First-principles data

| crystal | symmetry | system | theory | result | experiment |
|---|---|---|---|---|---|
| VTiO₃ | R3̄ | +2% biaxial strain in the (11-20) plane | DFT-PBE | volume 10.6 Å³ per atom | - |
| NiPdPt₂Si₄ | Pm | +1% biaxial strain in the (100) plane | DFT-PBEsol | lattice constant a 5.392 Å; lattice constant b 3.559 Å; lattice constant c 5.930 Å; density 9.742 g/cm³; mean distance to the nearest neighbour 2.378 Å; shortest distance from Si to its first shell of neighbours 2.347 Å | - |
| SnFeRu₂ | Fm3̄m | - | DFT (r2SCAN) | formation energy -0.11 eV per atom | - |
| GeSi₃O₈ | P3m1 | - | SevenNet-l3i5 (machine-learned potential) | formation energy -2.46 eV per atom | - |
| SnSi2Ge3 | P3m1 | -2.4% biaxial strain in the (11-20) plane, other dimensions held | GFN1-xTB (tight binding) | energy relative to the unstrained cell 15.40 meV/atom; mean in-plane stress, positive in tension -4.352 GPa | - |
| cubic zinc sulfide | - | - | GW (G₀W₀@PBEsol) | calculated smallest direct gap 3.326 eV | band gap = 3.54 eV (sphalerite, 298 K) |
| Hg3SeTe2 | Imm2 | on the lattice of Cd3SeTe2 | DFT (r2SCAN) | mean distance to the nearest neighbour 2.727 Å; mean distance from the Hg site to its 4 nearest neighbours 2.780 Å | - |
| AlInCu₂Se₄ | I4̄ | - | SevenNet-l3i5+D3(BJ) (machine-learned potential) | volume 22.8 Å³ per atom | - |
| HgZnSe2 | P3m1 | P3m1 order with 38% unlike pairs | Stillinger-Weber (force field) | elastic Debye temperature 205.5 K | - |
| α-quartz germanium dioxide | P3₂21 | - | HSE06@PBE | calculated band gap 5.05 eV | band gap = 6.6 eV (hexagonal, quartz type) |
| scheelite-type silver pertechnetate | I4₁/a | +2% uniaxial strain along [001] | DFT (r2SCAN) | lattice constant a 5.249 Å; lattice constant c 11.82 Å; density 5.500 g/cm³; mean distance to the nearest neighbour 1.861 Å; shortest distance from Ag to its first shell of neighbours 2.536 Å; longest distance from Ag to its first shell of neighbours 2.545 Å | unstrained AgTcO4 (I41/a): a = 5.303, c = 11.81 Å (100 K, diffraction) |
| NaSb₂NbO₆ | P4mm | at 4 GPa | PBE+D3(BJ) | volume 13.8 Å³ per atom | - |
| Ti₂PbBaO₆ | Pmm2 | +1.5% biaxial strain in the (001) plane | DFT-PBEsol | hole mass (harmonic mean over directions) 0.944 m_e; energy relative to the unstrained cell 4.249 meV/atom; mean in-plane stress, positive in tension 3.724 GPa | - |
| V₃MoO₈ | C2/m | - | rev-vdW-DF2 | density of states within about 0.4 eV of the Fermi level 0.607 states/eV per atom; spin polarisation near the Fermi level 55.72 %; largest spin moment on one atom 1.318 μB | - |
| Tl2Te5 | I4/m | - | DFT-PBEsol | elastic constant C44 5.13 GPa; longitudinal speed of sound in a polycrystal 2.092 km/s | - |
| PdCo₂Ge | Fm3̄m | - | DFT-PBEsol | lowest optical phonon at the zone centre (negative if imaginary) 151.3 cm⁻¹ | - |